## Sc8ZrN6 (R-3), at p = 1.5 GPa
DFT-LDA results
mean density of states in a window of roughly ±0.4 eV centred on EF: 0.379 states/eV per atom

## Y3ScIn4O12 (Pm)
DFT-LDA results
calculated lowest direct bandgap: 2.704 eV

## H2Ca2O3 (P-3m1), +0.8% [11-20] uniaxial strain
r2SCAN+rVV10 results
a-axis length: 3.474 Å
c-axis lattice parameter: 7.863 Å
D_calc: 2.617 g/cm³
nearest-neighbor distance averaged over all atoms: 1.564 Å
distance from calcium to the closest atom in its first coordination shell: 2.332 Å
maximum distance from Ca to its first-shell neighbors: 2.441 Å

## PtCo2Pd (P3m1)
DFT-LDA results
net magnetic moment μ: 1.00 μB/atom

## SnW2Se8 (P-3m1)
DFT-LDA results
mean density of states in a window of roughly ±0.4 eV centred on EF: 0.593 states/eV per atom

## ZrIrAl (P-62m)
PET-MAD-S 1.6 (machine-learned potential) results
Hill-averaged shear modulus GH: 61.32 GPa
VRH Young's modulus: 163.1 GPa
elastic stiffness c11: 258.9 GPa
elastic stiffness c12: 101.3 GPa
elastic stiffness c13: 146.7 GPa
elastic stiffness c33: 161.8 GPa

## Cd9Li (Pmmm)
PET-MAD-S 1.6 (machine-learned potential) results
V/N: 20.8 Å^3/atom

## scandium(III) sulfide (Fddd), -1.6% [001] uniaxial strain
HSE06 hybrid DFT results
calculated band gap Eg: 1.88 eV
observed: unstrained Sc2S3 (Fddd): band gap = 2.8 eV

## CuGa2Te4 (C2)
r2SCAN meta-GGA results
D_calc: 5.779 g/cm³
nearest-neighbor distance averaged over all atoms: 2.579 Å

## KCN (R3m), at 10 GPa
BLYP results
V/N: 15.6 Å^3/atom

## chalcopyrite magnesium silicon phosphide, -1.5% [110] uniaxial strain
B1WC results
calculated band gap Eg: 2.11 eV
observed: unstrained MgSiP2 (I-42d): band gap = 2.2 eV

## C5H8O3S2 (P2_1/c), at p = 1 GPa
r2SCAN-L results
calculated lowest direct bandgap: 3.039 eV

## V6MoRu (P4/mmm)
SevenNet-0 (machine-learned potential) results
lowest Γ-point phonon frequency excluding acoustic modes (imaginary reported as negative): 81.44 cm-1

## Ba4BiO6 (R-3c)
DFT (PBEsol) results
remark: without LO-TO splitting
maximum zone-center phonon frequency (no LO-TO splitting): 452 cm-1

## Ga4AlAs3Sb2 (Imm2), at p = 1 GPa
LAK results
hole eff. mass (directional harmonic avg.): 0.156 m_0

## Au3Ag6Sn2Bi (P3m1)
HSE06 hybrid DFT results
calculated band gap Eg: 0.00 eV

## SrCaCu4O6 (Pmm2)
DFT (PBEsol) results
E_form: -1.40 eV per atom

## HgZn3SSe3 (Cm), (001) biaxial strain, ε = +1.2%
HSE06 hybrid DFT results
calculated lowest direct bandgap: 1.585 eV

## AgAuCu3In (P-3m1), P-3m1 configuration, 0% heteroatomic pairs
r2SCAN meta-GGA results
mean density of states in a window of roughly ±0.4 eV centred on EF: 0.284 states/eV per atom
energy difference ΔE with respect to the P3m1 ordered configuration: 23.36 meV per atom

## PbZnTe2 (R3m)
PET-OMat-S+D3(BJ) (machine-learned potential) results
E_form: -0.18 eV per atom

## MnP-type palladium monogermanide, -3.6% equibiaxial strain in (001), other strain components zero
r2SCAN meta-GGA results
nearest-neighbor distance averaged over all atoms: 2.451 Å
distance from palladium to the closest atom in its first coordination shell: 2.451 Å
maximum distance from Pd to its first-shell neighbors: 2.918 Å

## TiNbCo2Cu (P4_2/mnm)
r2SCAN meta-GGA results
calculated band gap Eg: 0.00 eV

## GdInS2 (R-3m)
MS1 results
max. atomic spin moment ms: 6.840 μ_B

## SrAl6Zn4 (P-6m2)
vdW-DF-C09 results
calculated band gap Eg: 0.00 eV